Q: What does r²SCANh give for In4PAsSb2 in Pmm2 (at 3 GPa)?
A: The average volume per atom is 29.2 Å³ per atom.

Task: estimate the SevenNet-l3i5 (machine-learned potential) result for AgK₃O₂ in Ibam.
Answer: E_form -0.94 eV per atom

Task: estimate the r2SCAN meta-GGA result for MoTiTa₂P₄ in Pmm2.
Answer: density of electronic states g(E) within roughly 0.2 eV on either side of the Fermi level 0.216 states/eV per atom

Task: estimate the HSE06 hybrid DFT result for ZnAs₂ in Pna2₁ (remark: without LO-TO splitting).
Answer: highest optical phonon frequency at Γ 278 cm-1

Task: estimate the r2SCAN meta-GGA result for WTa₃Hf₂C₆ in P3̄m1.
Answer: average volume per atom 11.4 Å³ per atom

Task: estimate the PET-MAD-S 1.6 (machine-learned potential) result for Al₂BPAs₂ in P3m1 (pressure: 3 GPa).
Answer: orientation-averaged phonon thermal conductivity at room temperature 25.74 W/m·K, basal-plane (⊥ c) lattice thermal conductivity at room temperature 24.57 W/m·K, lattice thermal conductivity in the c direction at room temperature 28.09 W/m·K and average lattice thermal conductivity of the isotopically pure crystal at room temperature 25.79 W/m·K

Q: What does SG4 give for Ag₂AsOF₅ in Imm2?
A: The average electron effective mass is 0.53 m_e.

Q: What does r2SCAN meta-GGA give for Ca₂Si₃ in Immm?
A: The intrinsic resistivity at 300 K is 28.4 uOhm cm.

Task: estimate the DFT (PBEsol) result for In₂Cu₄TiHf in P4/mmm (remark: without LO-TO splitting).
Answer: highest optical phonon frequency at Γ 232 cm-1

Task: estimate the r2SCAN meta-GGA result for Ru₂TiHf in Fm3̄m.
Answer: density of electronic states g(E) within roughly 0.2 eV on either side of the Fermi level 0.190 states/eV per atom

Task: estimate the CHGNet 0.3.0+D3(BJ) (machine-learned potential) result for ZnO in P3m1 (remark: without LO-TO splitting).
Answer: highest optical phonon frequency at Γ 498 cm-1
Experiment gives ZnO (P63mc) a highest zone-centre phonon of 552 cm⁻¹ (the silent B1 mode, at 10 K, by inelastic neutron scattering, on a single crystal).

Task: estimate the PET-OMAD-S (machine-learned potential) result for AlAuTi in Immm (remark: without LO-TO splitting).
Answer: highest optical phonon frequency at Γ 355 cm-1

Q: What does r²SCAN+D3(BJ) give for SnHfS₄ in P3m1 (+1.5% [11̄00] uniaxial strain)?
A: The lowest zone-center optical phonon frequency (negative if imaginary) is 21.72 cm-1.

Task: estimate the r²SCAN-L result for Ir₁₀WTa in C2/m.
Answer: average volume per atom 14.9 Å³ per atom

Task: estimate the r²SCAN0 result for BaBO₃ in P1.
Answer: calculated direct band gap 6.905 eV

Task: estimate the revTPSS result for PtPd in P63/mmc.
Answer: calculated electronic band gap 0.00 eV

Q: What does PET-MAD-S 1.6 (machine-learned potential) give for NbWSiC3 in P3m1 (remark: without LO-TO splitting)?
A: The highest optical phonon frequency at Γ is 792 cm-1.

Task: estimate the SevenNet-l3i5 (machine-learned potential) result for InAuPtLa in R3m.
Answer: E_form -0.82 eV per atom

Task: estimate the MACE-MPA-0 (machine-learned potential) result for Ru₃Ni₂ in R3̄m.
Answer: average volume per atom 12.9 Å³ per atom

Task: estimate the PET-OMat-S+D3(BJ) (machine-learned potential) result for Zr₂Li₄Se₃S₃ in Cm.
Answer: E_form -1.42 eV per atom

Task: estimate the DFT (PBEsol) result for Zn₃BeS₂Se₂ in Cmm2.
Answer: bulk modulus 75 GPa

Task: estimate the LAK result for Ni2Ge in P-62m.
Answer: calculated electronic band gap 0.00 eV

Q: What does PET-OMat-S (machine-learned potential) give for PtBe₅ in F4̄3m?
A: The average volume per atom is 8.9 Å³ per atom.

Q: What does DFT-LDA give for V2GaC in P63/mmc (+3.6% uniaxial strain along [11-20])?
A: The density of electronic states g(E) within roughly 0.2 eV on either side of the Fermi level is 0.563 states/eV per atom, the strain-induced change in total energy is 13.46 meV/atom and the axial stress under uniaxial loading (tensile positive) is 10.43 GPa.